Computed values

Calculations on the In_Al defect in AlScO3 (space group R32, rhombohedral) (on 1 of 8 sublattice sites) with DFT (PBE) yield a lattice constant a of 5.152 Å, a lattice constant c of 13.84 Å, an average bond length at the dopant site (6 nearest neighbors) of 2.179 Å and a ΔV/V (per-atom volumes) of 2.601 %.
With DFT (PBE), we obtain for Nb5TaN6 (space group P-62m, hexagonal) a lattice constant a of 5.126 Å, a lattice constant c of 5.771 Å, a density of 9.225 g/cm3, a mean nearest-neighbour (NN) spacing of 2.230 Å and a minimum atomic pair distance r_min of 2.224 Å.
In experiments on CdPt2Sr2 (Immm), a = 4.56, b = 5.935, c = 9.187 Å (293 K, diffraction, on the paper's own axes). With DFT (PBEsol), we obtain for CdPt2Sr2 (space group Immm, orthorhombic) a lattice constant a of 4.534 Å, a b of 5.876 Å, a lattice constant c of 9.088 Å, a density of 9.296 g/cm3, a mean nearest-neighbour (NN) spacing of 2.892 Å and a minimum atomic pair distance r_min of 2.689 Å.
With DFT (PBE), we obtain for SnPbSTe (space group R3m, rhombohedral) a lattice constant a of 4.388 Å, a lattice constant c of 21.63 Å, a density of 6.707 g/cm3, a mean nearest-neighbour (NN) spacing of 3.018 Å and a minimum atomic pair distance r_min of 2.953 Å.
With DFT (PBEsol), we obtain for the Ga_Ge defect in alpha-GeTe (on 1 of 16 sublattice sites) a lattice constant a of 4.142 Å, a lattice constant c of 10.43 Å, an average bond length at the dopant site (3 nearest neighbors) of 2.867 Å and a ΔV/V (per-atom volumes) of -0.695 %.
When Sr (Im-3m) is measured, a = 4.87 Å (γ, cI2, above 605 °C). Calculations on Sr (space group Im-3m) with DFT (PBEsol) yield a lattice constant a of 4.677 Å.
With DFT (PBEsol), we obtain for YLaO3 (space group P3m1, trigonal) (ε_biaxial = +2%, strain plane (0001)) a lattice constant a of 3.855 Å and a lattice constant c of 5.770 Å.
Calculations on SnMgN2 (space group R3m, rhombohedral) with DFT (PBEsol) yield a lattice constant a of 3.401 Å, a lattice constant c of 16.81 Å, a density of 5.061 g/cm3, a mean nearest-neighbour (NN) spacing of 2.043 Å and a minimum atomic pair distance r_min of 1.988 Å.
With DFT (PBEsol), we obtain for ordered Ga0.5Al0.5P (space group R3m, rhombohedral) (-2.4% biaxial strain in the (0001) plane ({111} of the parent cubic lattice)) a lattice constant a of 3.765 Å and a lattice constant c of 38.26 Å.
Calculations on Al9Nb2Ti (space group C2/m, monoclinic) with DFT-LDA yield a lattice constant a of 13.70 Å, a b of 5.363 Å, a lattice constant c of 5.033 Å, a density of 4.304 g/cm3, a mean nearest-neighbour (NN) spacing of 2.671 Å and a ∠(a, c) of the conventional cell of 96.28 degrees.
With r2SCAN+D3(BJ), we obtain for ordered SnS0.75Se1.25 (space group P1, triclinic) a lattice constant a of 3.766 Å, a b of 6.520 Å and a lattice constant c of 12.81 Å.
Experiment gives Bi2TeSe2 (skippenite, R-3m) a density of 7.94 g/cm³ (calculated from X-ray cell). With PBE+D3(BJ), we obtain for Bi2TeSe2 (space group C2/m) a lattice constant a of 19.67 Å, a b of 4.216 Å, a lattice constant c of 7.285 Å, a density of 7.811 g/cm3, a mean nearest-neighbour (NN) spacing of 2.938 Å and a ∠(a, c) of the conventional cell of 97.99 degrees.